Computed values

- VMo4GeB2 (I4/mcm): r²SCAN magnetic moment 0.00 μB per atom
- MgI2(110) (Ibam): r2SCAN+rVV10 E_surf 0.09 J/m^2
- LiSrAlSb2 (P2/m), (11-1) surface: r²SCAN E_surf 0.37 J/m^2
- Ni12Al6Sb (R-3): r²SCAN calculated energy band gap 0.00 eV
- CsFe2Te2 (Cmmm): r²SCAN enthalpy of formation -0.48 eV atom⁻¹
- TeO2 (Pca2_1): r2SCAN+D4 calculated minimum direct band gap 2.84 eV [experimental value: TeO2 (alpha-TeO2 (paratellurite), P41212): smallest direct gap 3.79 eV (powder, diffuse reflectance spectroscopy)]
- ZnTe (F-43m), temperature: 300: HSE06 lattice thermal conductivity along the most conductive direction at room temperature from the Boltzmann transport equation with HSE06 17.35 W/m·K, mean phonon thermal conductivity κph at room temperature for isotopically pure material (Boltzmann transport, HSE06) 18.01 W/m·K, four-phonon scattering fraction for heat-carrying phonons at room temperature (BTE, HSE06) 19.1 %, phonon mean free path at which the normalized cumulative κL reaches 0.5 (BTE with HSE06, T = 300 K) 351.8 nm, κ_lat (a axis, 300 K, HSE06 BTE) 17.35 W/m·K, lattice thermal conductivity along the b axis at room temperature from the Boltzmann transport equation with HSE06 17.35 W/m·K [experimental value: thermal conductivity 0.18 W/(cm K) (cubic, 300 K)]
- Ti4N3Cl2 (P-3m1): vdW-DF3-opt2 volumetric mass density 4.56 g/cm3, decomposition energy (negative if stable) 49 meV/atom, density of states at the Fermi level 0.41 per eV per atom
- Mg8Cd2SeS9 (P3m1): r²SCAN magnetic moment 0.00 μB per atom
- delafossite CuAlO2 (R-3m), temperature: 300: r²SCAN r2SCAN-BTE phonon thermal conductivity at room temperature, maximised over all directions 72.13 W/m·K, isotropic average of the lattice thermal conductivity tensor at room temperature without isotopic disorder (phonon Boltzmann equation, r2SCAN meta-GGA) 62.22 W/m·K, 4ph scattering rate Γ_4ph normalised by the total rate for heat-carrying modes at room temperature (BTE with r2SCAN force constants) 10.2 %, mean free path above which phonons carry half of the heat at room temperature (Boltzmann transport, r²SCAN) 81.0 nm, c-axis phonon thermal conductivity κph at room temperature (Boltzmann transport equation, r²SCAN meta-GGA) 72.13 W/m·K [experimental value: thermal conductivity 3.5 W/(m K) (delafossite, 298 K)]
- Zn2Ni3O8 (C2/m): Boltzmann transport at a constant relaxation time (r2SCAN's bands fitted to HSE06's, with spin-orbit coupling) inertial (conductivity) effective mass at 10²¹ holes/cm³ and 600 K 4.64 m_e, thermoelectric power for 10²¹ holes/cm³ at 600 K assuming a constant relaxation time 217 μV K⁻¹, thermoelectric power factor (PF) anisotropy ratio, best/worst axis, with electron doping optimized for the best axis (T = 600 K) 2.3, thermoelectric power factor (PF) anisotropy ratio, best/worst axis, with hole doping optimised for the best axis (T = 600 K) 3.0, Fermi surface complexity factor at an electron concentration of 10²¹ cm⁻³ and 600 K 2.8, Fermi surface complexity factor at a hole concentration of 10²¹ cm⁻³ and 600 K 1.3
- Cu3Zn2Ga (P3m1): r²SCAN volumetric mass density 8.49 g/cm3, decomposition energy (negative if stable) 14 meV/atom, E_coh per atom 3.02 eV atom⁻¹, density of states at the Fermi level 0.11 per eV per atom
- AgAlSi2As4 (I-4), carriers: holes: PBEsol, with the gap widened to HSE06's high-frequency dielectric constant with the band gap corrected to the HSE06 value 11.8, static dielectric constant with the band gap corrected to the HSE06 value 13.5
- NaHoSe2 (R-3m): r2SCAN+rVV10 (remark: 4f moments left out) magnetic moment 0.00 μB per atom
- Hf3Ti2SnB8 (P3m1): PBEsol atomic volume 10.7 Å^3/atom
- MgAu2O4 (P21/c): r²SCAN volumetric mass density 9.35 g/cm3, decomposition energy (negative if stable) -22 meV/atom, E_coh per atom 3.82 eV atom⁻¹